DFT-HSE06 gives SnPbO₃ (Pm3̄m) (with the lattice vectors of PbTiO₃) a theoretical energy band gap of 4.10 eV. Experiment gives unstrained SnPbO3 (Fd-3m) a band gap of 2.8 eV (powder, UV-vis diffuse reflectance).

DFT-PBEsol predicts that PbHfLaKO₆ (F4̄3m) (with the lattice vectors of KLaHfTiO₆) has a theoretical energy band gap of 3.09 eV.

GFN1-xTB (tight binding) predicts that 8H-SiC (-0.5% uniaxial deformation along [11̄00]) has a theoretical energy band gap of 2.12 eV. When unstrained SiC (8-layer polytype, P63mc) is measured, the band gap is 2.8 eV (optical).

SCAN gives Se (P3₁21) (external pressure of 1.5 GPa) a theoretical energy band gap of 0.50 eV. When Se (hexagonal selenium, P3121) at ambient pressure is measured, the band gap is 1.8 eV (quoted experimental value).

TPSS predicts that Ni₂BaPAs (P4mm) (spin-unpolarized) has a theoretical energy band gap of 0.00 eV.

DFT (LDA) predicts that MgHgS2 (R3m) (-1.5% biaxial strain in the (0001) plane) has a theoretical energy band gap of 0.75 eV.

DFT-HSE06 predicts that cubic perovskite LaScO₃ (Pm3̄m) (with the lattice vectors of ScInO₃) has a theoretical energy band gap of 4.21 eV. Experiment gives unstrained LaScO3 (Pnma) a band gap of 6.0 eV (onset of optical conductivity).

DFT-r2SCAN gives ScInGa2O6 (R3) a theoretical energy band gap of 3.15 eV.

LDA (VWN) predicts that Pb₃Na (Pm3̄m) has a theoretical energy band gap of 0.00 eV. Experimentally, it has a band gap of 0 eV (cubic, a metal, no gap).

DFT-r2SCAN predicts that GaLiO₂ (P3m1) has a theoretical energy band gap of 1.24 eV. Experiment gives GaLiO2 (orthorhombic, Pna21) a band gap of 5.6 eV.

PBE0@PBE predicts that Ga₂AlN₃ (Imm2) (+0.5% isotropic strain within the (001) plane) has a theoretical energy band gap of 4.40 eV. Experimentally, Ga2AlN3 (alloy, P63mc) has a band gap of 4.09 eV (film, photoluminescence peak).

r²SCAN0 gives Sn₃HfS₃Se₅ (Pm) ((001) in-plane biaxial strain of -2.25%, no out-of-plane cell relaxation) (remark: doubtful: the step to a band edge, which was taken from another method's bands, may not hold here) a theoretical energy band gap of 0.95 eV.

HSE06@PBE gives GaBiO₃ (Imma) a theoretical energy band gap of 2.43 eV.

DFT (LDA) gives Ni₄N (Pm3̄m) ((110) in-plane biaxial strain of +1%, no out-of-plane cell relaxation) a theoretical energy band gap of 0.00 eV.

DFT-HSE06 gives AlYN₂ (R3̄m) (with the lattice vectors of ScAlN₂) a theoretical energy band gap of 1.25 eV.

HSE06@PBE gives AlGa₂Sb₃ (Imm2) a theoretical energy band gap of 0.79 eV.

WC gives NbTaK₂Se₆ (Fm3̄m) (external pressure of 4 GPa) a theoretical energy band gap of 0.00 eV.

DFT (LDA) predicts that GaAlSb2 (P3m1) has a theoretical energy band gap of 0.23 eV.

DFT (LDA) predicts that Nb₆W (Fmmm) has a theoretical energy band gap of 0.00 eV.

GW (G₀W₀@PBE) predicts that AlB₃N₃P (Imm2) has a theoretical energy band gap of 2.14 eV.

DFT-HSE06 predicts that matlockite-type BaFCl (P4/nmm) has a theoretical energy band gap of 6.82 eV.

DFT-PBE predicts that BaC2 (R-3m) has a theoretical energy band gap of 1.40 eV.

DFT-PBEsol predicts that Cu₂NiIr₂Ru₃ (C222) has a theoretical energy band gap of 0.00 eV.

r²SCAN+rVV10 predicts that Cu₃AuO₈ (Amm2) has a theoretical energy band gap of 0.00 eV.

DFT-PBEsol predicts that MoW₄N₅ (Amm2) has a theoretical energy band gap of 0.00 eV.

HSE06@PBE gives a 2D sheet of HfSe₂ (uniaxially strained in-plane by +2.4%, normal to a shortest lattice vector) a theoretical energy band gap of 1.25 eV.

DFT-PBEsol gives Pb₂GeSi (R3m) a theoretical energy band gap of 0.00 eV.

DFT-PBE predicts that ZrHf₃N₄ (Cmmm) has a theoretical energy band gap of 0.00 eV.

PBE0@PBE gives HfSSe (P3m1) a theoretical energy band gap of 2.00 eV.

HSE06@PBE predicts that SnGeSeTe (Pm) (ε = +1.6% along [010], all other strain components zero) has a theoretical energy band gap of 0.80 eV.

DFT-PBEsol predicts that HgMgSe₂ (P3m1) (-2.25% uniaxial deformation along [11̄00]) has a theoretical energy band gap of 0.20 eV.

PBE+D3(BJ) gives PtMoS₄ (P6̄m2) (-1.6% uniaxial deformation along [112̄0]) a theoretical energy band gap of 0.00 eV.